* Ca3InAs3 (calcium indium arsenide) in No. 62: r2SCAN+rVV10 volume 25.6 Å^3/atom
* Ca4HfO4 in P4/nmm: r2SCAN meta-GGA volume 14.9 Å^3/atom
* NbPSe in No. 71: r2SCAN+rVV10 volume 17.5 Å^3/atom; vs measured: volume 17.15 Å³/atom (diffraction)
* zirconium diarsenide in No. 129: r2SCAN meta-GGA volume 19.3 Å^3/atom; vs measured: ZrAs2 (Pnma): volume 18.87 Å³/atom (diffraction)
* CaMo3S4 (calcium molybdenum sulfide) in No. 2: r2SCAN meta-GGA volume 20.3 Å^3/atom
* In in P4/mmm: r2SCAN+rVV10 volume 27.4 Å^3/atom; vs measured: In (I4/mmm): volume 26.14 Å³/atom (diffraction)
* Cr3Pt2N2 (chromium platinum nitride) in No. 164: r2SCAN meta-GGA volume 11.3 Å^3/atom
* H9O49PbFe5S12 in No. 1: r2SCAN+U+rVV10 volume 11.9 Å^3/atom
* Sr2ZnGe3P6O24 in No. 1: r2SCAN meta-GGA volume 12.3 Å^3/atom
* Sc2AsP in R-3m: r2SCAN meta-GGA volume 19.6 Å^3/atom
* MoP2 in Pm: r2SCAN meta-GGA volume 16.9 Å^3/atom
* BaZn3N3H6ClF4 in No. 1: HSE06 hybrid DFT volume 13.8 Å^3/atom